{"compound": "GaS (gallium(II) sulfide)", "space_group": "R3m, rhombohedral", "measured": "GaS (phase not stated): smallest direct gap 3.05 eV (single crystal, 77 K)", "method": "LDA", "calculated Eg^dir [eV]": 1.545}
{"compound": "Ag1 Au1 Te1", "space_group": "Cmcm, orthorhombic", "method": "PBEsol", "volume [Å3/atom]": 24.5}
{"compound": "α-Ga2O3", "space_group": "R-3c", "measured": "Ga2O3 (C2/m): volume 10.44 Å³/atom (273 K, diffraction)", "method": "MACE-MPA-0+D3(BJ) (machine-learned potential)", "volume [Å3/atom]": 9.8}
{"compound": "Cu1 K2 Na3 Sb2", "space_group": "R3m, rhombohedral", "method": "PBEsol", "reciprocal of the direction-averaged inverse hole effective mass [m₀]": 0.433, "highest zone-center phonon frequency of the computed cell [cm-1]": 245.9, "energy relative to the composition-weighted average of K5CuSb2 and Na5CuSb2 in their R-3m forms [meV per atom]": -17.04}
{"compound": "S4 Sn1 Zr1", "space_group": "P2/m, monoclinic", "system": "2D form, 3 monolayers", "method": "r²SCAN+rVV10", "calculated Eg^dir [eV]": 1.240}
{"compound": "ordered Mg0.5Cd0.5GeP2", "space_group": "I-4, tetragonal", "method": "PBEsol", "calculated E_gap [eV]": 1.33}
{"compound": "beta-TaNO", "system": "As replacing O, 1-in-8 replacement", "measured": "undoped TaNO (P21/c): band gap 2.37 eV (powder, optical)", "method": "PBEsol", "calculated maximum gap around the Fermi energy [eV]": 1.108, "calculated energy gap between occupied and unoccupied states [eV]": 0.000}
{"compound": "BaCaPt3O8", "space_group": "R3m", "method": "SevenNet-0 (machine-learned potential)", "Voigt–Reuss–Hill shear modulus [GPa]": 35.32, "Hill Young's modulus EH [GPa]": 96.47, "highest zone-center phonon frequency of the computed cell [cm-1]": 595.7, "energy relative to the composition-weighted average of Ca2Pt3O8 and Ba2Pt3O8 in their R-3m forms [meV per atom]": 21.69, "Poisson's ratio from the Hill-averaged bulk and shear moduli": 0.366, "aggregate compressional wave velocity VP [km s⁻¹]": 4.655}
{"compound": "ordered MoS0.75Se0.5Te0.75", "space_group": "P3m1, trigonal", "method": "PBE+D3(BJ)", "lattice parameter a [Å]": 3.302, "cell parameter along the c axis [Å]": 25.59}
{"compound": "TiTaSi4", "space_group": "Amm2", "method": "PBEsol", "electronic density of states near the Fermi level (within about 0.4 eV) [states/eV per atom]": 0.405}
{"compound": "CrTaO4 (chromium tantalate)", "space_group": "Pmn2_1, orthorhombic", "system": "(100) facet, film 7.6 angstroms in thickness", "measured": "bulk CrTaO4 (alloy, P42/mnm): band gap 2.82 eV (UV-vis diffuse reflectance)", "method": "PBEsol", "remark": "doubtful: the gap is so narrow that the bands may be crossed or inverted", "calculated E_gap [eV]": 0.14}
{"compound": "Al (aluminum)", "system": "(110) facet, film 8.5 angstroms in thickness", "measured": "work function 4.28 eV (fcc, (110) face)", "method": "vdW-DF-cx", "work function [eV]": 3.73}
{"compound": "Ga4NP3", "space_group": "P-4m2", "system": "neutral P interstitial, 32-atom cell", "method": "PBE", "total magnetic moment per cell [μ_B]": 1, "largest single-site spin moment (m_max) [μ_B]": 0.099}
{"compound": "Be4ReGa", "space_group": "F-43m", "method": "PBEsol", "electronic density of states near the Fermi level (within about 0.4 eV) [states/eV per atom]": 0.477}
{"compound": "Ga1 In2 Te3", "space_group": "Immm, orthorhombic", "method": "PW91", "electronic density of states near the Fermi level (within about 0.2 eV) [states/eV per atom]": 0.443}
{"compound": "ordered MoS0.75Se0.75Te0.5", "space_group": "Pm, monoclinic", "system": "neutral Te vacancy (site 2 of 2), pure-element reservoirs, 24-atom supercell", "method": "PET-MAD-S 1.6+D3(BJ) (machine-learned potential)", "energy of formation [eV]": 1.99}
{"compound": "Al2 Cu1 Ru1 (110) surface", "space_group": "P4/mmm, tetragonal", "system": "film 8.6 angstroms in thickness", "method": "PBEsol", "remark": "doubtful", "electronic density of states near the Fermi level (within about 0.2 eV) [states/eV per atom]": 0.415}
{"compound": "LaN (lanthanum nitride)", "space_group": "Fm-3m, cubic", "method": "HSE06", "calculated E_gap [eV]": 0.52}
{"compound": "ordered AgAl0.75In0.25", "space_group": "P-6m2, hexagonal", "method": "PBE", "remark": "doubtful", "energy relative to the composition-weighted average of AgAl and AgIn in their P-6m2 forms [meV per atom]": 28.47}
{"compound": "C14 zirconium dialuminide", "system": "neutral Al vacancy (site 2 of 2), 36-atom supercell", "method": "PBEsol", "electronic density of states near the Fermi level (within about 0.4 eV) [states/eV per atom]": 0.513}
{"compound": "PtF4 (platinum tetrafluoride)", "space_group": "Fdd2, orthorhombic", "measured": "volume 12.71 Å³/atom (293 K, diffraction)", "method": "optB88-vdW", "remark": "doubtful: it relaxed to a cell whose proportions differ from the given one's by over 8%", "volume [Å3/atom]": 12.6}
{"compound": "InP (indium(III) phosphide)", "system": "(110) facet, film 6.3 angstroms in thickness", "measured": "bulk InP (sphalerite, F-43m): band gap 1.35 eV (at Γ)", "method": "HSEsol", "calculated Eg^dir [eV]": 1.767}
{"compound": "Al1 Ga4 In1 P6", "space_group": "P3m1, trigonal", "system": "neutral Ga vacancy (site 2 of 4), 36-atom supercell", "method": "PBEsol", "remark": "doubtful", "total magnetic moment per cell [μ_B]": 0.123, "largest single-site spin moment (m_max) [μ_B]": 0.028}
{"compound": "Ti3TlC", "space_group": "Pm-3m", "system": "neutral C vacancy, 35-atom cell", "method": "PBEsol", "electronic density of states near the Fermi level (within about 0.4 eV) [states/eV per atom]": 0.907}
{"compound": "ordered CdS0.4Se0.2Te0.4", "space_group": "Cm, monoclinic", "system": "neutral antisite Se on the S sublattice (site 1 of 2), pure-element reservoirs, 30-atom supercell", "method": "r2SCAN", "energy of formation [eV]": -0.02}
{"compound": "Ni2Ge (dinickel germanide)", "space_group": "P6_3/mmc, hexagonal", "system": "(11-20) facet, film 7.9 angstroms in thickness", "method": "PBEsol", "surface formation energy [J m⁻²]": 1.53}
{"compound": "WC-type niobium mononitride", "system": "neutral N vacancy, niobium-rich, 54 atoms/cell", "method": "PBE", "energy of formation [eV]": 1.91}
{"compound": "Mo1 Ta1 W1", "space_group": "P3m1, trigonal", "method": "PBE", "volume [Å3/atom]": 16.6}
{"compound": "Co1 Ge1 Ni1 Si1 (010) surface", "space_group": "Pmn2_1, orthorhombic", "system": "film 16.0 angstroms in thickness", "method": "PW91", "work function [eV]": 4.72}
{"compound": "Mo1 S1 Se1", "space_group": "Cm, monoclinic", "system": "2D form, 2 monolayers", "measured": "Mo1 S1 Se1 (Janus 1H monolayer, P3m1): optical gap 1.75 eV (monolayer, 77 K, photoluminescence)", "method": "HSE06@PBE", "calculated E_gap [eV]": 1.55}
{"compound": "Fe1 Li1 P1 (100) surface", "space_group": "P4/nmm, tetragonal", "system": "film 5.5 angstroms in thickness", "method": "rSCAN", "remark": "doubtful", "electronic density of states near the Fermi level (within about 0.2 eV) [states/eV per atom]": 0.725}
{"compound": "rutile vanadium dioxide (001) surface", "space_group": "P4_2/mnm, tetragonal", "system": "film 7.0 angstroms in thickness", "measured": "VO2 (P21/c): work function 4.81 eV", "method": "PBEsol", "work function [eV]": 4.70}